crystal	space group	system	functional	remark	result	experiment
WCrGe2Si2	Amm2	+3% biaxial strain in the (001) plane	r²SCAN+SOC	-	strain energy per atom 30.85 meV/atom; average in-plane stress (σxx + σyy)/2 (tensile > 0) 11.48 GPa	-
trigonal SnSi5	P3m1	at 3 GPa	PBEsol	-	calculated bandgap 0.00 eV	-
rhombohedral SrAl2B2O7	R32	-	SCAN	-	calculated bandgap 5.17 eV	-
BiSbSeTe2	P21/m	+1.6% biaxial strain in the (010) plane	HSE06+D3(BJ)	-	calculated bandgap 0.39 eV	-
rhombohedral ordered SnSe0.75Te0.25	R-3m	-	PBEsol	-	atomic volume 27.5 Å³/atom	-
trigonal Cd2SnS3	P-3m1	-	r2SCAN	-	calculated bandgap 0.29 eV	-
bcc Fe	Im-3m	-	PBEsol	-	magnetization M 2.13 μB per atom	saturation moment per atom = 2.22 μB (magnetization)
trigonal HfTi2Mo3N6	P3m1	-	r2SCAN	-	lattice constant a 2.910 angstrom; c 16.72 angstrom; calculated density 8.753 g/cc; average nearest-neighbour interatomic distance 2.164 angstrom; shortest Ti–neighbor distance in the first coordination shell 2.111 angstrom; longest Ti–neighbour distance in the first coordination sphere 2.142 angstrom	-
PbZr3C2Ge2	Cmm2	-	PBE	-	atomic volume 22.6 Å³/atom	-
monoclinic AgCu5I6	Pm	-	GFN1-xTB (tight binding)	-	directionally averaged hole effective mass (harmonic mean) 0.831 mₑ	-
tetragonal LaCo2As2	I4/mmm	+1.5% biaxial strain in the (001) plane	PBEsol	-	lattice constant a 4.087 angstrom; c 10.03 angstrom; calculated density 8.058 g/cc; average nearest-neighbour interatomic distance 2.508 angstrom; shortest As–neighbor distance in the first coordination shell 2.335 angstrom; longest As–neighbour distance in the first coordination sphere 2.335 angstrom	unstrained LaCo2As2 (I4/mmm): a = 4.044, c = 10.52 Å (298 K, diffraction)
anatase TiO2	I41/amd	+0.5% biaxial strain in the (110) plane	RPBE	-	strain energy per atom 0.391 meV/atom; average in-plane stress (σxx + σyy)/2 (tensile > 0) 1.006 GPa	-
tetragonal YNbO4	P-4m2	-	GW (G₀W₀@PBEsol)	-	calculated minimum direct band gap 3.291 eV	YNbO4 (monoclinic fergusonite, C2/c): band gap = 4.55 eV (powder, UV-vis diffuse reflectance)
triclinic FeC2N2S2	P-1	+0.8% biaxial strain in the (001) plane	optB88-vdW	-	largest local magnetic moment (spin contribution) 1.842 Bohr magnetons	unstrained FeC2N2S2 (C2/m): ordered moment = 4.95 μB (for Fe, 10 K, neutron powder diffraction)
trigonal ordered Cd0.5Zn0.5Te	P3m1	-	LDA	-	Hill shear modulus 19.07 GPa; Young's modulus (Voigt–Reuss–Hill average) 50.62 GPa; C11 73.89 GPa; C12 37.24 GPa; C13 31.06 GPa	-
cinnabar HgTe	-	+2.25% biaxial strain in the (0001) plane, other dimensions held	PET-MAD-S 1.6 (machine-learned potential)	-	lowest optical-branch frequency at the BZ center (negative for an imaginary mode) 22.84 cm⁻¹	-
tetragonal Y2ScAlO6	I4/m	-	PBE	doubtful: it includes the strain energy of another functional's geometry	formation energy from the elements -3.39 eV per atom	-
rhombohedral Zr2Rh4AlSb	R-3m	+1% biaxial strain in the (0001) plane	r2SCAN	-	calculated bandgap 0.00 eV	-
hexagonal BaZrNi10	P6/mmm	+2% biaxial strain in the (0001) plane	CHGNet 0.3.0 (machine-learned potential)	-	strain energy per atom 8.005 meV/atom; average in-plane stress (σxx + σyy)/2 (tensile > 0) 4.370 GPa	-
Ca2PbF6	P-3m1	-	PBE	-	atomic volume 15.3 Å³/atom	-
hexagonal CdS	P6_3/mmc	-	GW (G₀W₀@PBE)	-	calculated bandgap 1.13 eV	CdS (β): band gap = 2.5 eV (single crystal)
tetragonal Cu2NiPbS4	I-4	-1.6% uniaxial strain along [001]	PBEsol	-	atomic volume 19.1 Å³/atom	-
HfZrS2Se2	Pm	+1.6% uniaxial strain along [010]	PET-OMat-S+D3(BJ) (machine-learned potential)	-	lowest optical-branch frequency at the BZ center (negative for an imaginary mode) 67.74 cm⁻¹	-
trigonal ScBN2	P3m1	at 4 GPa	PBE	-	atomic volume 10.0 Å³/atom	-
MoO3	-	sheet, +1% uniaxial strain in its plane, at right angles to a shortest lattice vector	HSE03	-	valence band maximum below the vacuum level 9.51 eV	-
hexagonal Au4In	P-6m2	-	r²SCAN+rVV10	-	formation energy from the elements 0.02 eV per atom	-
Hf2TiSnS8	-	nanosheet, +1% uniaxial strain in its plane, at right angles to a shortest lattice vector	PET-OMat-S+D3(BJ) (machine-learned potential)	-	strain energy per atom 0.808 meV/atom; uniaxial stress (tension positive) 0.684 N/m	-
Tl2CrF5	Cmcm	-	PBE+U	-	lattice constant a 9.383 angstrom; b-axis lattice constant 8.951 angstrom; c 7.813 angstrom	-
Sn3SiGe4	P3m1	-0.5% biaxial strain in the (11-20) plane	PBE	-	strain energy per atom 0.100 meV/atom; average in-plane stress (σxx + σyy)/2 (tensile > 0) -0.144 GPa	-
hexagonal Mo3InSe3	P6_3/m	+3% uniaxial strain along [11-20]	PET-OMat-S (machine-learned potential)	-	atomic volume 23.2 Å³/atom	-
Ruddlesden-Popper Sr2ZrO4	I4/mmm	+0.8% biaxial strain in the (001) plane	rigid-ion Morse (force field)	-	strain energy per atom 1.899 meV/atom; average in-plane stress (σxx + σyy)/2 (tensile > 0) 2.362 GPa	-
GeTe	-	nanosheet, +3% biaxial strain in its plane	RPBE	-	valence band maximum below the vacuum level 4.63 eV	-